Simulation summary

| crystal | space group | case | experiment | method | remark | result |
|---|---|---|---|---|---|---|
| ordered In0.2Ga0.8N | No. 44 | - | - | LDA | - | conduction-band effective mass 0.13 m0 |
| Al2Zn5Co6 | No. 194 | - | - | GGA-PBE | - | heat of formation -0.07 eV per atom |
| NbSiC2 | No. 156 | - | - | GGA-PBEsol | - | heat of formation 0.13 eV per atom |
| D022 Al3Nb | - | - | - | GGA-PBE | - | cell volume per atom 16.1 Å³ per atom |
| Al4NiRhMo2 | No. 166 | at 12 GPa | - | MACE-MPA-0 (machine-learned potential) | - | cell volume per atom 13.0 Å³ per atom |
| ReMo3S8 | No. 25 | - | - | AM05 | doubtful: it includes the strain energy of another functional's geometry | heat of formation -0.73 eV per atom |
| InSb | No. 123 | started as Cmmm | InSb (F-43m): volume = 34.12 Å³/atom (diffraction) | r²SCAN | - | cell volume per atom 27.6 Å³ per atom |
| Cu2InGaO4 | Imm2 | - | - | GGA-PBEsol | - | heat of formation -1.26 eV per atom |
| Ge2Ga2O5 | No. 164 | - | - | rVV10 | - | min. optical phonon freq. at Γ (imag. as negative) -158.8 cm-1 |
| gray tin (Sn) | - | - | C11 = 69 GPa (cubic, single crystal), C12 = 29 GPa (diamond), C44 = 36.2 GPa (gray tin, 300 K); Sn (I41/amd): shear modulus = 18 GPa; Sn (tetragonal, I41/amd): Poisson's ratio = 0.33 (298 K); Sn (β (tetragonal), I41/amd): Young's modulus = 44 GPa | MACE-MPA-0 (machine-learned potential) | - | G_Hill 10.71 GPa; VRH Young's modulus 29.25 GPa; C11 48.06 GPa; C12 30.21 GPa; C44 12.10 GPa; ν_H 0.365 |
| GeF2 | No. 62 | -0.75% biaxial strain in the (001) plane | - | PBE+D3(BJ) | - | largest Ge–ligand distance in the first coordination shell 1.990 Å; out-of-plane strain normal to (001) 0.634 % |
| SbVNbO6 | No. 2 | - | - | PBE+U | - | heat of formation -2.50 eV per atom |
| TiO2 | P3121 | - | TiO2 (P42/mnm): volume = 10.41 Å³/atom (diffraction) | GFN1-xTB (tight binding) | - | cell volume per atom 17.0 Å³ per atom |
| ZrCdH6 | No. 166 | - | - | GGA-PBEsol | - | heat of formation -0.01 eV per atom |
| VLi2Se2 | No. 115 | no spin | - | GGA-PBEsol | - | cell volume per atom 19.5 Å³ per atom |
| simple cubic Sb | - | at 0.5 GPa | Sb (A7, R-3m) at ambient pressure: shear modulus = 19.6 GPa; Sb (rhombohedral, R-3m) at ambient pressure: Young's modulus = 78 GPa | PET-MAD-S 1.6 (machine-learned potential) | - | G_Hill 26.40 GPa; VRH Young's modulus 68.30 GPa; C11 133.5 GPa; C12 16.01 GPa; C44 14.41 GPa |